Calculated properties

Crystal & Symmetry & System & Theory & Result & experiment \\
\hline
ordered Cs$_{0.5}$Li$_{0.5}$I & P$\bar{3}$m1 & - & DFT-r2SCAN & calculated smallest direct gap 4.018 eV & - \\
LuOCl & P4/nmm & - & DFT-PBE & volume 19.1 Å³ per atom & - \\
orthorhombic SrSnO$_3$ & Pnma & - & rigid-ion Morse (force field) & volume 13.4 Å³ per atom & volume 13.13 Å³/atom (diffraction) \\
AuTe2I & Pmma & -0.8% uniaxial strain along [010] & PET-OMat-S (machine-learned potential) & volume 32.1 Å³ per atom & unstrained AuTe2I (Pmma): volume 30.24 Å³/atom (diffraction) \\